Computed values

HSE06 gives Cd5S3SeTe [Imm2] a calculated smallest direct gap of 1.391 eV.

In the lab, unstrained CuGaTe2 (chalcopyrite, I-42d) shows a band gap of 1.24 eV. DD-PBE0 predicts that chalcopyrite copper gallium telluride (under uniaxial strain of +3% in the [110] direction) has a calculated smallest direct gap of 0.788 eV.

When unstrained V2O5 (Pmmn) is measured, the smallest direct gap is 2.3 eV (powder, diffuse reflectance). r2SCAN predicts that shcherbinaite (vanadium pentoxide) (applied [010]–[100] shear of +2.25%) has a calculated smallest direct gap of 2.465 eV.

HSE06 predicts that tetragonal ordered Sr0.5Ca0.5O [I41/amd] has a calculated smallest direct gap of 4.970 eV.